r2SCAN+rVV10 predicts that trigonal CdMgSrP2 [P3m1] has an average volume per atom of 23.3 Å³ per atom.
r2SCAN+rVV10 gives rhombohedral Re2Cs2S5 [R-3c] an average volume per atom of 28.7 Å³ per atom. In the lab, Re2Cs2S5 (R-3c) shows a volume of 29.16 Å³/atom (diffraction).
r2SCAN predicts that monoclinic AgBa2F7 [C2/m] has an average volume per atom of 16.8 Å³ per atom.
r2SCAN predicts that monoclinic GaCsO2 [C2/c] has an average volume per atom of 21.6 Å³ per atom.